Calculated properties

La2O2(O2) (C2/m) by HSE06 → calculated smallest direct gap 5.45 eV
Mg2HgCdS4 (I-42m) by HSE06 → calculated smallest direct gap 2.59 eV, mass density 4.21 g/cm3, ΔE vs. competing phases 14 meV/atom
realgar (tetraarsenic tetrasulfide) (#14) by evGW0 → calculated bandgap 2.8 eV; vs observed: band gap = 2.4 eV (α-realgar)
La4PtO8 (#12), (110) slab by r2SCAN+U+rVV10 → surface energy γ 0.9 J/m^2
Ti4MoTe4 (#87) by PBEsol → B0 78 GPa
Hg2BeTe3 (#36), interstitial H atom (H(i)) by r2SCAN+rVV10 → relaxation volume Ω_rel of an interstitial hydrogen atom 20.8 Å³, difference in total cell magnetic moment (with minus without one interstitial H atom) 0.00 μ_B
Zr2Zn2In (#65) by phonons alone in r2SCAN, at 300 K → electron mean free path λ at 300 K (r2SCAN) 5.9 nm
half-Heusler LiInSn by r2SCAN → E_form -0.3 eV atom⁻¹
CaGdMg2 (#225), (111) slab by r2SCAN+rVV10 → E_vac − EF 2.9 eV
Zr4GaN2 (Cmcm) by r2SCAN → net magnetization 0.0 μ_B/atom
TmPdGa2 (Cmcm) by r2SCAN → mass density 9.68 g/cm3, ΔE vs. competing phases -37 meV/atom, D(EF) 0.35 per eV per atom
AgCuCdSnSe4 (#82) by HSE06+D3 → calculated smallest direct gap 0.78 eV, calculated Eg (with SOC) 0.68 eV, mass density 5.91 g/cm3, ΔE vs. competing phases 19 meV/atom
Ca4B6O13 (#217) by HSE06 → calculated bandgap 6.7 eV
BaSrZrSnO6 (#216) by derived from HSE06, and from the study of self-trapping (r2SCAN, with the carrier's self-interaction removed), with any spin-orbit correction → calculated electron polaron level relative to the valence band maximum, with any spin-orbit correction to Eg 4.16 eV
AgIn2AsTe2 (I-4m2) by r2SCAN+rVV10 → net magnetization 0.0 μ_B/atom
Li5MgPb3 (#193) by r2SCAN → volume per atom 20 A^3/atom
PbGe(BO3)2 (#148), (10-14) slab by r2SCAN → surface energy γ 0.6 J/m^2
powellite (calcium molybdate) by HSE06 → calculated bandgap 5.1 eV; vs observed: band gap = 4.76 eV (single crystal, optical absorption edge)
Hf3TaAl2C2 (#156), (10-11) slab by r2SCAN → surface energy γ 2.2 J/m^2
PrCoSbH (#129) by r2SCAN (remark: 4f moments left out) → net magnetization 0.0 μ_B/atom
La2Ir2Cu (Immm) by r2SCAN → G 24 GPa, modulus of elasticity in tension 66 GPa
AuPN2 (I-42d) by r2SCAN → net magnetization 0.0 μ_B/atom
InGeS3 (#162) by r2SCAN+rVV10 → E_form -0.6 eV atom⁻¹
AgAuTeS3 (#11) by r2SCANh → volume per atom 24 A^3/atom